Formula	Symmetry	Method	Remark	Mean atomic volume [A^3/atom]	expt.
ordered HgSe0.2Te0.8	I-4	PET-OMat-S+D3(BJ) (machine-learned potential)	-	34	-
HgSnS	P3m1	r2SCAN meta-GGA	-	27	-
stannite Cu2HgGeS4	I-42m	WC	-	20	volume 19.84 Å³/atom (diffraction)
SrO2	Immm	r2SCAN meta-GGA	-	15	SrO2 (I4/mmm): volume 13.76 Å³/atom (diffraction)
AgAuSb2Te2	Cm	HSE06 hybrid DFT	doubtful: it relaxed to a cell whose proportions differ from the given one's by over 8%	29	-
MgAgPdZn	Pmmm	PET-OMat-S (machine-learned potential)	-	16	-
TaIrCuNi3	R3m	MS-PBEl	-	12	-
SrZn2F6	P-31m	BEEF-vdW	-	15	-
ordered RhMo0.5W0.5O5	Pmm2	GGA-PBEsol	doubtful	11	-
Sr5CaO6	C2/m	MACE-MPA-0 (machine-learned potential)	-	17	-
Ti3Au4	I4/mmm	GGA-PBEsol	-	16	-
ordered Cd0.4Zn0.6Te0.4Se0.6	Cm	N12	-	27	-
LaAu2ZnGa	I-4m2	PET-OMat-S (machine-learned potential)	doubtful: it relaxed to a cell whose proportions differ from the given one's by over 8%	22	-
YBiO4	I4_1/amd	r2SCAN meta-GGA	-	16	-
Cu3Al2	R-3m	EAM (force field)	-	13	-
Hf2Ni2AlAs	I-42d	HSE06 hybrid DFT	-	17	-